monoclinic Zn3CdSSeTe2 (Cm, no. 8) by PET-MAD-S 1.6 (machine-learned potential) (remark: without LO-TO splitting) → ω_max(Γ) 278 cm-1
TlRbSe (F-43m) by DFT (LDA) → formation enthalpy -0.62 eV per atom
trigonal Ga2AlN2P (P3m1, no. 156) by OFR2 → average volume per atom 13.8 Å³/atom
trigonal AlB2P2Sb (P3m1, no. 156) by PET-MAD-S 1.6 (machine-learned potential) → GH 74.82 GPa, Young's modulus E in the Hill approximation 180.1 GPa, C11 201.7 GPa, C12 48.51 GPa, C13 39.03 GPa, C33 257.2 GPa
tetragonal AgCuAl2Se4 (I-42m, no. 121) by PET-MAD-S 1.6+D3(BJ) (machine-learned potential) → C44 29.71 GPa, isotropic Poisson ratio (VRH) 0.343, polycrystalline longitudinal sound velocity 4.406 km s⁻¹, polycrystalline transverse sound velocity 2.156 km s⁻¹, θD^el 254.9 K
Mg2BN2Cl (C2/c) by PET-MAD-S 1.6 (machine-learned potential) → formation enthalpy -1.40 eV per atom
tetragonal Li2LaInO4 (I-42m, no. 121) by DFT-r2SCAN (remark: without LO-TO splitting) → ω_max(Γ) 548 cm-1
orthorhombic TiPd (Pmma, no. 51), on the lattice of TiAg by PET-OMat-S (machine-learned potential) (remark: without LO-TO splitting) → ω_max(Γ) 180 cm-1
orthorhombic TiRh2 (Cmmm, no. 65), +0.5% biaxial strain in the (001) plane by DFT-r2SCAN → lattice constant a 3.863 angstrom, cell length b 11.98 angstrom, unit-cell parameter c 3.708 angstrom, theoretical density 9.822 g cm⁻³, average nearest-neighbor distance 2.640 angstrom, shortest Rh–neighbor distance in the first coordination shell 2.605 angstrom
monoclinic Cd2MnI2Cl4 (C2/m, no. 12) by PBEsol+DMFT → largest screened d-shell local moment in the paramagnetic phase 4.871 μ_B, max. instantaneous d moment 4.884 μ_B
NaCu3S2 (P-3m1) by DFT-PBEsol (remark: doubtful) → static dielectric constant ε0 14.1
rhombohedral ScInS2 (R3m, no. 160) by DFT-HSE06 → computed smallest valence-to-conduction band gap at the same k-point 2.218 eV
orthorhombic Al3As2Sb (Imm2, no. 44), +4.5% biaxial strain in the (010) plane, other dimensions held by PET-OMat-S (machine-learned potential) → strain energy 43.03 meV per atom, ⟨σ∥⟩ (tension positive) 5.387 GPa
InAl3P3As (Pmm2), -0.75% biaxial strain in the (001) plane by DFT (LDA) → strain energy 0.909 meV per atom, ⟨σ∥⟩ (tension positive) -0.907 GPa
hexagonal LaCaNi4In2 (P-6m2, no. 187) by GAM (remark: doubtful: it relaxed to a cell whose proportions differ from the given one's by over 8%) → electronic DOS in a window of about ±0.2 eV centered on the Fermi energy 0.753 states/eV per atom
orthorhombic CsBi2F7 (Cmmm, no. 65), -0.75% uniaxial strain along [001] by DFT-PBEsol (remark: without LO-TO splitting) → ω_max(Γ) 442 cm-1
TlSe-type InGaTe2 (I4/mcm, no. 140), +2% biaxial strain in the (110) plane by DFT (LDA) → strain energy 4.876 meV per atom, ⟨σ∥⟩ (tension positive) 1.330 GPa
monoclinic Na2SnZrSe3S (Pm, no. 6) by DFT-HSE06 → directionally averaged hole effective mass (harmonic mean) 0.296 m0, ΔH_mix relative to Na2SnZrSe4 (P2/m) and Na2SnZrS4 (P2/m) 1.746 meV per atom
triclinic ZnCd5S4Te2 (P1, no. 1) by DFT-PBEsol → polycrystalline transverse sound velocity 1.836 km s⁻¹, θD^el 206.3 K
tetragonal ZrAlN2 (I41/amd, no. 141) by DFT-PBEsol → C33 547.3 GPa, C44 154.2 GPa, isotropic Poisson ratio (VRH) 0.236, polycrystalline longitudinal sound velocity 8.954 km s⁻¹, polycrystalline transverse sound velocity 5.266 km s⁻¹, θD^el 796.9 K
tetragonal Ca3Ag2Al (P4/mmm, no. 123) by DFT-HSE06 → electronic DOS in a window of about ±0.2 eV centered on the Fermi energy 0.557 states/eV per atom
cubic VIr3 (Pm-3m, no. 221), at 6 GPa by DFT (LDA) → electronic DOS in a window of about ±0.2 eV centered on the Fermi energy 0.559 states/eV per atom, average electron speed at the Fermi level 4.748 10⁵ m/s
rhombohedral BaSbO3 (R-3, no. 148), on the lattice of BaBiO3 by SevenNet-l3i5 (machine-learned potential) (remark: without LO-TO splitting) → ω_max(Γ) 515 cm-1; vs experiment: unstrained BaSbO3 (breathing-distorted cubic perovskite, Fm-3m): highest zone-centre phonon 672 cm⁻¹ (powder, Raman scattering)
monoclinic Cs2Pb2Br3Cl3 (Cm, no. 8) by vdW-DF-cx → directionally averaged hole effective mass (harmonic mean) 0.872 m0
cubic LiPtAl2 (Fm-3m, no. 225) by DFT-r2SCAN → average volume per atom 13.8 Å³/atom; vs experiment: volume 13.44 Å³/atom (diffraction)
orthorhombic TiGaSi (Cmcm, no. 63), +1.2% biaxial strain in the (001) plane by DFT-HSE06 → electronic DOS in a window of about ±0.2 eV centered on the Fermi energy 0.353 states/eV per atom, strain energy 3.269 meV per atom, ⟨σ∥⟩ (tension positive) 2.986 GPa
tetragonal Al2SnSe (I-42d, no. 122) by PET-MAD-S 1.6 (machine-learned potential) → lowest zone-center optical phonon frequency (negative if imaginary) 62.21 cm-1, lattice thermal conductivity (κxx + κyy + κzz)/3 at 300 K 9.103 W/mK, basal-plane (⊥ c) lattice thermal conductivity at T = 300 K 9.544 W/mK, c-axis lattice thermal conductivity at 300 K 8.222 W/mK, isotropic average of the lattice thermal conductivity tensor at 300 K in the absence of isotopic disorder 9.407 W/mK
orthorhombic Sc4SnSiO4 (Cmmm, no. 65) by optPBE-vdW → average volume per atom 16.7 Å³/atom
3R-MoTe2, +1.5% biaxial strain in the (0001) plane by rev-vdW-DF2 → average volume per atom 26.2 Å³/atom; vs experiment: unstrained MoTe2 (P63/mmc): volume 24.96 Å³/atom (diffraction)
Mg2PbS3 (P-3m1), +1% biaxial strain in the (0001) plane by DFT-r2SCAN (remark: without LO-TO splitting) → ω_max(Γ) 345 cm-1
tetragonal Zr8Sn3Ge (I4mm, no. 107) by PET-OMat-S (machine-learned potential) → incompressibility 101 GPa
tetragonal BeSe (P4/nmm, no. 129), -1% uniaxial strain along [100] by HSE06+D3 (remark: without LO-TO splitting) → ω_max(Γ) 639 cm-1; vs experiment: BeSe (F-43m): highest zone-centre phonon 501 cm⁻¹ (film, Raman scattering)